At the PBEsol level, Hg₂CdTe₃(11-20) surface (No. 156) (t_film = 6.9 Å) shows a surface energy of 0.23 J/m2.

At the WC level, β-Ga₂O₃(100) surface (No. 12) (t_film = 12.1 Å) shows an electron affinity of 5.41 eV. As measured, it has an electron affinity of 4 eV (single crystal, (100) face, photoemission spectroscopy).

At the PBEsol level, WTi (No. 65) shows a volume of 15.6 Å³/atom.

At the PBE level, Ga₄C₃(11-20) surface (No. 166) (t_film = 5.1 Å) shows a theoretical band gap of 0.00 eV.

According to r2SCAN, CaF2-type CoSi₂(111) surface (t_film = 6.2 Å) has a density of states within about 0.2 eV of the Fermi level of 0.555 states/eV per atom.

According to PET-MAD-S 1.6+D3(BJ) (machine-learned potential), Sn₄S₄Te₃Se (No. 156) has an elastic constant C44 of 8.62 GPa.

At the PBE+D3(BJ) level, an ultrathin sheet of Sn₃CdO₄ (No. 38) (1-layer slab) (remark: doubtful) shows an ionization energy of 5.10 eV.

According to PBE+D3(BJ), ReMo₂WSe₈ (No. 44) has a formation energy of -0.51 eV/atom.